## SrMnO2 (R-3m)
r2SCAN+U results
calculated density: 5.25 g/cm3
signed distance to the hull of all other phases (positive above): 103 meV atom⁻¹

## Li2MnFe2O5 (C2)
r2SCAN results
computed minimum vertical gap between the valence and conduction bands: 1.49 eV

## MnNbBr6 (R-3)
r2SCAN+U+rVV10 results
remark: the magnetic order is undecided
magnetization M: 0.00 μB per atom

## Ca3MnO2(OH)5 (P-1)
r2SCAN+U+rVV10 results
volume: 10.9 Å³/atom

## TmAu3 (P63/mmc)
PBE results
remark: 4f moments left out
magnetization M: 0.00 μB per atom

## LiPt (P-6m2), compare: elements
RPBE results
volume calculated with the RPBE functional: 14.30 Å³/atom
energy of formation E_f at the RPBE level: -0.606 eV atom⁻¹
measured: volume 13.62 Å³/atom (diffraction)

## Mn4Si (I4/m)
r2SCAN results
max. atomic moment: 3.37 μB
net magnetization: 0.00 T
modulus of the electron spin polarization P(EF): 0.0 %
lowest energy among non-FM spin configurations, referenced to FM: -209 meV per magnetic atom

## BaSrTa2O6 (P4/mmm)
r2SCAN results
shear modulus μ: 93 GPa
Young modulus: 242 GPa

## RbPt3AuSn4 (Cm)
r2SCAN results
calculated density: 9.84 g/cm3
signed distance to the hull of all other phases (positive above): 119 meV atom⁻¹
cohesive energy of the solid: 4.22 eV atom⁻¹
density of states at the Fermi energy: 0.30 per eV per atom

## Heusler Ru2TaAl
r2SCAN results
shear modulus μ: 150 GPa
Young modulus: 378 GPa

## Li3SbO4 (P2/c)
PBE results
calculated density: 4.37 g/cm3
signed distance to the hull of all other phases (positive above): -38 meV atom⁻¹
cohesive energy of the solid: 4.33 eV atom⁻¹

## Tl2Cu2SnS4 (Ibam)
HSE06 results
computed Eg: 1.04 eV
measured: band gap 1.4 eV (powder)

## natrochalcite-type NaNi2H3S2O10
r2SCAN+U results
formation energy per atom: -1.54 eV atom⁻¹

## SnSeS (P63mc)
r2SCAN+rVV10 results
calculated density: 5.13 g/cm3
signed distance to the hull of all other phases (positive above): 15 meV atom⁻¹
cohesive energy of the solid: 3.55 eV atom⁻¹

## BaRh2Zn (R-3m), compare: structure
RPBE results
volume calculated with the RPBE functional: 20.27 Å³/atom
energy of formation E_f at the RPBE level: -0.262 eV atom⁻¹

## KCoFe3O7 (P3), element: Co
PBEsol+U+V results
mean Hubbard parameter U from linear-response calculations: 7.64 eV
average metal–ligand intersite Hubbard V from linear response: 1.76 eV
d-projected weight at the valence-band maximum (VBM) within PBEsol+U+V: 14 %

## Nb2CBi (P63/mmc)
r2SCAN results
magnetization M: 0.00 μB per atom

## FeOCl (Pmmn)
r2SCAN results
formation energy per atom: -1.43 eV atom⁻¹
measured: formation enthalpy -408.4 kJ/mol (rhombic, 298 K)

## CaCu5-type ThCo5
PBE results
max. atomic moment: 1.46 μB
net magnetization: 0.86 T
modulus of the electron spin polarization P(EF): 71 %
lowest energy among non-FM spin configurations, referenced to FM: 56 meV per magnetic atom
measured: ordered moment 1.16 μB (for Co, magnetization), saturation moment per atom 0.783 μB (0 K)

## CsMgAs (P4/nmm)
r2SCAN+rVV10 results
magnetization M: 0.00 μB per atom

## Ra2SrUO6 (I4/m)
HSE06 results
computed minimum vertical gap between the valence and conduction bands: 4.22 eV

## Bi2CoRhO6 (C2/m)
r2SCAN results
volume: 13.5 Å³/atom

## LaRe4B4 (P42/n)
r2SCAN results
formation energy per atom: -0.36 eV atom⁻¹

## Co2(AsO4)Cl (P21/m)
r2SCAN+U results
max. atomic moment: 2.59 μB
net magnetization: 0.00 T
lowest energy among non-FM spin configurations, referenced to FM: -13 meV per magnetic atom